DFT results

tetragonal HoAsO4 (space group I41/amd) by HSE06 (remark: 4f levels left out) → theoretical smallest direct gap 6.12 eV, theoretical band gap including spin-orbit coupling 6.12 eV
monoclinic BeWO4N4 (space group Cm) by r2SCAN+rVV10 → cell volume per atom 12.3 Å³ per atom
monoclinic Ca2YAgHg2O6 (space group P21/m) by r2SCAN+rVV10 → magnetic moment 0.00 Bohr magnetons per atom
Sr2HfO4 (space group Pbca), (100) surface by r2SCAN → specific surface energy 1.09 J/m²
triclinic Ag32BiO16N15S8 (space group P1) by r2SCANh → cell volume per atom 15.5 Å³ per atom
orthorhombic SrCu2GeSe4 (space group Ama2) by HSE06 → theoretical smallest direct gap 1.85 eV
orthorhombic V3Pd22In7 (space group Cmmm), C_i defect by r2SCAN → C–host binding energy for a single guest atom 1.01 eV, effective volume of one added carbon atom 5.1 Å³, change in the cell's net magnetic moment due to a single carbon interstitial 2.32 μB
monoclinic EuBO3 (space group P21/c) by r2SCAN → Wulff-averaged surface energy 0.69 J/m², relative area of the most exposed facet family in the Wulff construction 60 %, ECS flatness 1.37, elongation of the equilibrium crystal shape 1.12, Wulff crystal sphericity 0.80, 5 nm particle formation energy -2.909 eV atom⁻¹
β-Sr2SiO4 (space group P21/c) by HSE06 → magnetic moment 0.00 Bohr magnetons per atom
anti-K2NiF4-type Ca4Bi2O by r2SCAN → theoretical band gap 1.19 eV
Sr4Cd2As2Se3 (space group P-3m1), (01-13) surface by r2SCAN+rVV10 → specific surface energy 0.54 J/m²
tetragonal ScTiTa2C3N (space group P4/nmm) by r2SCAN → cell volume per atom 10.9 Å³ per atom
Cu3AsTe4 (space group I-42m), (112) surface, slab: large by the study of adsorption in BEEF-vdW (on RPBE's structures) → BEEF-vdW ensemble uncertainty in the H adsorption energy 0.07 eV, σ(E_ads) of CO from the BEEF-vdW ensemble 0.12 eV, standard deviation of E_ads(H) − E_ads(CO) over the BEEF-vdW ensemble 0.14 eV
rhombohedral KMn4Se8 (space group R-3m) by r2SCAN → shear modulus 20 GPa, Young's modulus E 52 GPa
TaSbO4 (space group Pna21) by r2SCAN → theoretical band gap 3.44 eV; vs lab value: band gap = 3.7 eV (powder, diffuse reflectance)
rhombohedral KDyO2 (space group R-3m) by HSE06 → E_form -2.83 eV atom⁻¹
hexagonal La2NS(10-13) surface (space group P63/mmc) by r2SCAN → specific surface energy 0.86 J/m²
monoclinic Sr5O4(O2) (space group C2/m) by HSE06 → E_form -2.50 eV atom⁻¹
GaAl2P3 (space group Cmc21) by r2SCAN+rVV10 → E_form -0.64 eV atom⁻¹
tetragonal NaZnGe(001) surface (space group P4/nmm) by r2SCAN → H2O adsorption energy ΔE_ads in the molecular state from r2SCAN -0.50 eV
Ga20Sn5O39Te (space group Cm) by r2SCANh → theoretical band gap 2.70 eV
monoclinic GdLuGaAlO6 (space group P21) by HSE06 → theoretical band gap 6.71 eV
cubic Hf (space group P4132) by r2SCAN → cell volume per atom 22.5 Å³ per atom; vs lab value: Hf (P63/mmc): volume = 22.38 Å³/atom (diffraction)
inverse spinel CuGa2O4 (space group Imma), (100) surface by r2SCAN+U+rVV10 → specific surface energy 1.44 J/m²
Cu5AuGa2Al4O12 (space group P2/m), N on O's site by r2SCAN, against HSE06's band edges → depth of the impurity acceptor level above the top of the valence band 0.15 eV, trap depth of the deepest defect level, relative to the nearest band edge 0.15 eV
orthorhombic Sm(HSeO3)(SeO3)·2H2O (space group P212121) by r2SCAN+rVV10 → mass per unit volume 3.88 g/cm³, formation energy ΔEcp relative to the most competing phases 6 meV/atom
trigonal InGa3Se5 (space group P3m1) by r2SCAN+rVV10 → cell volume per atom 25.1 Å³ per atom
W4TeS7 (space group R3m) by r2SCAN+D4 → mass per unit volume 7.72 g/cm³, formation energy ΔEcp relative to the most competing phases 20 meV/atom
triclinic Hg35CdO35(O3) (space group P1) by HSE06 → theoretical band gap including spin-orbit coupling 2.30 eV, formation energy ΔEcp relative to the most competing phases 37 meV/atom
HgC12F23 (space group P-1), gap: HSE06, wavelength: 589, thickness: 500 by an independent-particle absorption spectrum (r2SCAN, shifted to HSE06's gap) → theoretical energy of the absorption threshold above the fundamental gap 0.04 eV, refractive index at a wavelength of 589 nm 1.52, birefringence (λ = 589 nm) 0.206
Sn3(SO4)2(SeO4)4 (space group P-1) by r2SCAN+rVV10 → bulk elastic modulus 32 GPa
triclinic (CH4)3(S6) (space group P1), non-spin-polarized by r2SCAN+rVV10 → cell volume per atom 13.3 Å³ per atom